Computed values

Task: estimate the DFT (PBEsol) result for rhombohedral Mg$_{2}$Cd$_{2}$S$_{3}$Te (space group R3m).
Answer: lattice constant a 4.188 Å, lattice constant c 41.26 Å, density 3.953 g/cm³ and mean distance to the nearest neighbour 2.524 Å

Task: estimate the DFT (r2SCAN) result for VO (space group P-62m) (remark: doubtful: the run may have ended in a false, metastable or unconverged electronic or spin state).
Answer: lattice constant a 4.824 Å and lattice constant c 2.902 Å

Q: What does DFT (PBEsol) give for 4H-ZnS (space group P63mc)?
A: The lattice constant a is 3.787 Å, the lattice constant c is 12.40 Å, the density is 4.204 g/cm³, the mean distance to the nearest neighbour is 2.320 Å, the shortest distance from Zn to its first shell of neighbours is 2.319 Å and the longest distance from Zn to its first shell of neighbours is 2.325 Å.
Measurements on it find a = 3.814, c = 12.46 Å (4H). Measurements on ZnS (α (hexagonal), P63mc) find a density of 4.09 g/cm³ (theoretical density).

Task: estimate the DFT (r2SCAN) result for tetragonal Ba$_{2}$Au$_{5}$Sb$_{2}$As (space group P$\bar{4}$m2).
Answer: lattice constant a 5.155 Å, lattice constant c 9.853 Å, density 10.01 g/cm³ and mean distance to the nearest neighbour 2.897 Å

Task: estimate the DFT (PBEsol) result for monoclinic Co$_{2}$Pt$_{5}$Ni$_{3}$ (space group C2/m) (+1.6% biaxial strain in the (001) plane).
Answer: lattice constant a 8.276 Å, lattice constant b 3.841 Å, lattice constant c 8.251 Å, density 16.08 g/cm³, mean distance to the nearest neighbour 2.586 Å and shortest distance from Pt to its first shell of neighbours 2.583 Å

Q: What does DFT (r2SCAN) give for monoclinic Sr$_{2}$Ni$_{6}$Sn (space group C2/m) (+0.5% uniaxial strain along [100])?
A: The lattice constant a is 9.595 Å, the lattice constant b is 5.565 Å, the lattice constant c is 5.860 Å, the density is 7.096 g/cm³, the mean distance to the nearest neighbour is 2.521 Å and the shortest distance from Ni to its first shell of neighbours is 2.347 Å.

Task: estimate the DFT (r2SCAN) result for orthorhombic YSc$_{3}$Pd$_{8}$Cu$_{4}$ (space group Immm) (-0.75% uniaxial strain along [001]).
Answer: lattice constant a 5.801 Å, lattice constant b 7.471 Å, lattice constant c 11.53 Å, density 8.833 g/cm³, mean distance to the nearest neighbour 2.731 Å and shortest distance from Cu to its first shell of neighbours 2.707 Å

Task: estimate the hybrid DFT (HSE06) result for orthorhombic CsRbCd$_{2}$SbAs (space group Imm2).
Answer: lattice constant a 6.777 Å, lattice constant b 6.798 Å, lattice constant c 17.68 Å, density 5.218 g/cm³ and mean distance to the nearest neighbour 3.126 Å

Task: estimate the hybrid DFT (HSE06) result for monoclinic AlNbO4 (space group C2/m) (+1.5% uniaxial strain along [010]).
Answer: lattice constant a 12.04 Å, lattice constant b 3.818 Å, lattice constant c 6.437 Å, density 4.329 g/cm³, mean distance to the nearest neighbour 1.856 Å and shortest distance from Nb to its first shell of neighbours 1.779 Å
As measured, AlNbO4 (C2/m) has a = 12.156, b = 3.735, c = 6.489 Å (X-ray powder diffraction, on the paper's own axes).

Q: What does DFT (r2SCAN) give for orthorhombic MgIrSn$_{2}$ (space group Cmcm)?
A: The lattice constant a is 4.089 Å, the lattice constant b is 9.839 Å, the lattice constant c is 8.118 Å, the density is 9.231 g/cm³, the mean distance to the nearest neighbour is 2.750 Å and the shortest distance from Ir to its first shell of neighbours is 2.731 Å.

Q: What does DFT (PBEsol) give for orthorhombic MnFeCoNi (space group Pmmm) (at 3 GPa)?
A: The lattice constant a is 3.474 Å, the lattice constant b is 3.468 Å, the lattice constant c is 3.454 Å, the density is 9.112 g/cm³, the mean distance to the nearest neighbour is 2.448 Å and the mean distance from the Co site to its 12 nearest neighbours is 2.451 Å.

Task: estimate the r2SCAN+D3(BJ) result for monoclinic C$_{6}$H$_{4}$S$_{4}$ (space group P2$_{1}$/c) (at 6 GPa).
Answer: lattice constant a 12.80 Å, lattice constant b 3.521 Å, lattice constant c 16.94 Å, density 2.223 g/cm³, mean distance to the nearest neighbour 1.301 Å and shortest distance from S to its first shell of neighbours 1.726 Å

Task: estimate the DFT (r2SCAN) result for hexagonal MoGa$_{2}$ (space group P6$_{2}$22) (+0.75% biaxial strain in the (0001) plane).
Answer: lattice constant a 5.343 Å, lattice constant c 13.17 Å, density 7.202 g/cm³, mean distance to the nearest neighbour 2.666 Å, shortest distance from Ga to its first shell of neighbours 2.646 Å and longest distance from Ga to its first shell of neighbours 3.153 Å

Q: What does DFT (r2SCAN) give for tetragonal Ca$_{3}$Cu$_{2}$O$_{4}$Cl$_{2}$ (space group I4/mmm)?
A: The lattice constant a is 3.847 Å, the lattice constant c is 21.44 Å, the density is 4.000 g/cm³, the mean distance to the nearest neighbour is 2.235 Å, the shortest distance from O to its first shell of neighbours is 1.925 Å and the longest distance from O to its first shell of neighbours is 1.925 Å.
When it is measured, a = 3.861, c = 21.349 Å (powder X-ray diffraction).

Task: estimate the DFT (r2SCAN) result for Sc2MnPt9 (space group P4/mmm).
Answer: lattice constant a 3.961 Å, lattice constant c 11.85 Å, density 16.97 g/cm³ and mean distance to the nearest neighbour 2.785 Å

Q: What does DFT (r2SCAN) give for hexagonal Y$_{8}$Pd (space group P$\bar{6}$2m) (-1.6% biaxial strain in the (0001) plane)?
A: The lattice constant a is 9.060 Å, the lattice constant c is 3.789 Å, the density is 5.040 g/cm³, the mean distance to the nearest neighbour is 3.167 Å, the shortest distance from Y to its first shell of neighbours is 2.914 Å and the longest distance from Y to its first shell of neighbours is 3.789 Å.